First-principles data

With PET-MAD-S 1.6+D3(BJ) (machine-learned potential), we obtain for monoclinic rubidium potassium oxide RbKO2 (C2/c) (+1.5% axial strain in the [001] direction) a volume of 20.1 Å³ per atom.
With r²SCAN, we obtain for trigonal AlB3P2As2 (P3m1) ((0001) plane strained biaxially by +1%) a volume of 14.9 Å³ per atom.
Calculations on cubic zinc hexafluorotitanate (Fm-3m) ((001) plane strained biaxially by -1.5%) with MS-PBEl yield a volume of 14.8 Å³ per atom.
With LDA, we obtain for monoclinic InAl3P2Sb2 (Cm) a volume of 25.1 Å³ per atom.
Calculations on gamma-germanium(IV) nitride (Fd-3m) (+1% axial strain in the [001] direction) with HSE06 yield a volume of 9.9 Å³ per atom.
With HSE03, we obtain for tetragonal intermetallic PdNi2In (P4/mmm) (remark: doubtful: it relaxed to a cell whose proportions differ from the given one's by over 8%) a volume of 14.7 Å³ per atom.
Calculations on cubic indium gallium nitride InGa3N4 (P-43m) (-1% axial strain in the [110] direction) with GFN1-xTB (tight binding) yield a volume of 13.7 Å³ per atom.
With PBEsol, we obtain for Sc2InAlN4 (Pm) (+1% biaxial strain in the (010) plane) a volume of 13.4 Å³ per atom.
With HSE06, we obtain for kesterite Cu2ZnGeS4 (I-4) a volume of 18.9 Å³ per atom.
With GAM, we obtain for hexagonal lanthanum ruthenium boride LaRu3B2 (P6/mmm) a volume of 13.3 Å³ per atom. In the lab, it shows a volume of 13.63 Å³/atom (diffraction).
Calculations on orthorhombic Zn5S2Se3 (Imm2) with r²SCAN yield a volume of 21.4 Å³ per atom.
Calculations on rhombohedral Ga5As2Sb3 (R-3m) with PBEsol yield a volume of 21.3 Å³ per atom.